DFT results

[r²SCAN] Ba3SrCuO5 (Cmcm, No. 63): E(lowest non-FM order) − E(FM) = -76 meV per magnetic atom
[r²SCAN] ZrTi2Fe3 (P63/mmc): E_form = 0.04 eV/atom
[r²SCAN] Mn2GeO6 (P21, No. 4): mean atomic volume = 9.2 Å^3/atom
[GGA-PBE] Ta7Os2B4 (Immm, No. 71): magnetic moment per atom = 0.00 μB per atom
[r²SCAN] Li2VBr2Cl2 (Cmmm): incompressibility = 26 GPa
[r2SCAN+U] KFe4Nb3O12 (P1, No. 1): maximum atomic magnetic moment μ_max = 3.35 Bohr magnetons, spontaneous magnetization = 0.00 T, E(lowest non-FM order) − E(FM) = -53 meV per magnetic atom
[r2SCAN+rVV10] SrBe3O4 (P-62c): shear modulus G = 85 GPa, Young's modulus of elasticity = 215 GPa
[r²SCAN] SrZn2P2 (P-3m1): computed band gap Eg = 1.10 eV; vs observed: optical gap 1.7 eV (an indirect gap, at an unstated temperature, from a diffuse-reflectance Tauc plot, on a powder)
[r2SCAN+rVV10] ErPtSb (F-43m, No. 216): calculated density = 11.67 g/cm³, signed distance to the hull of all other phases (positive above) = -193 meV per atom
[r2SCAN+rVV10] Mg8O7F2 (P-1, No. 2): mean atomic volume = 9.9 Å^3/atom
[r2SCAN+U] CdFeF6 (P-1, No. 2): calculated density = 4.36 g/cm³, signed distance to the hull of all other phases (positive above) = 14 meV per atom
[r²SCAN] Mg2BeSe3 (Imm2, No. 44): mean atomic volume = 23.0 Å^3/atom
[r²SCAN] orthorhombic lithium selenogallate: magnetic moment per atom = 0.00 μB per atom
[r2SCAN+rVV10 fit to orders, mean field] Ni2SeBr2 (P63/mmc, No. 194), transition: Néel: Néel temperature in the mean-field approximation from a fit to the energies of magnetic configurations = 935 K
[HSE] VRe2O8 (P-3m1, No. 164): computed minimum direct band gap = 1.74 eV
[r²SCAN] Ba8Mn2As2O7 (R-3m, No. 166): mean atomic volume = 22.1 Å^3/atom
[r²SCAN] Li2TlBO3 (P-1, No. 2): mean atomic volume = 13.7 Å^3/atom
[rev-vdW-DF2] sulphuryl chloride (Fdd2, No. 43): mean atomic volume = 21.6 Å^3/atom
[r²SCAN] U2Pt5In4 (P-3m1, No. 164), without spin polarization: mean atomic volume = 20.8 Å^3/atom
[r²SCAN] NaCu2NbS4 (Ama2, No. 40): calculated density = 3.22 g/cm³, signed distance to the hull of all other phases (positive above) = 24 meV per atom, atomization energy per atom = 4.28 eV/atom
[r2SCAN+D4] (P3N3Br6)(Br2) (P1, No. 1): calculated density = 3.09 g/cm³, signed distance to the hull of all other phases (positive above) = 61 meV per atom
[r²SCAN] TiV2S4 (Pmna, No. 53): magnetic moment per atom = 0.00 μB per atom
[r²SCAN] Li5Pt2H12 (R-3m): mean atomic volume = 8.7 Å^3/atom
[r²SCAN] IrAsTe (P213, No. 198): calculated density = 10.98 g/cm³, signed distance to the hull of all other phases (positive above) = -52 meV per atom, atomization energy per atom = 4.59 eV/atom; vs observed: IrAsTe (pyrite type, Pa-3): density 11.19 g/cm³ (298 K, X-ray density)
[an optimally tuned hybrid (PBE-based, with a spin-orbit correction)] CsCuBr2 (C2/c): computed lowest direct band gap minus fundamental band gap from the optimally tuned hybrid = 0.00 eV
[GGA-PBEsol] double perovskite Ca2FeSbO6: frontier d-band width W = 2.11 eV, maximum hopping amplitude t_max of the frontier d bands = 0.164 eV, variation in orbital energy among the frontier d orbitals = 1.24 eV
[r2SCANh] RbInO2 (R-3m): mean atomic volume = 15.4 Å^3/atom
[r2SCAN+rVV10] CsAg3TiS4 (P-43m, No. 215): lowest zone-centre optical mode frequency = 39 1/cm, highest Γ-point phonon frequency including LO–TO splitting = 451 1/cm
[r²SCAN] Ag2FeSiS4 (Pc): magnetic moment per atom = 0.00 μB per atom
[r²SCAN] TiOBr (Pmmn): E_AFM − EFM at the same geometry = -20.4 meV per magnetic atom, Δ(E_AFM − EFM) per +1% volumetric strain = 0.46 meV per magnetic atom, FM/AFM ratio of local magnetic moment magnitudes = 1.04, absolute change in the FM–AFM energy difference for a 1% volume increase = 0.46 meV per magnetic atom, magnitude of the volume change needed to make the two magnetic orders degenerate = 25.2 %
[GGA-PBE] VCrGeC (P63mc, No. 186): calculated density = 6.74 g/cm³, signed distance to the hull of all other phases (positive above) = 16 meV per atom, atomization energy per atom = 5.56 eV/atom, total DOS at the Fermi energy = 0.98 per eV per atom
[r²SCAN] LiMgTi4Pd4 (P4/mmm, No. 123): magnetic moment per atom = 0.00 μB per atom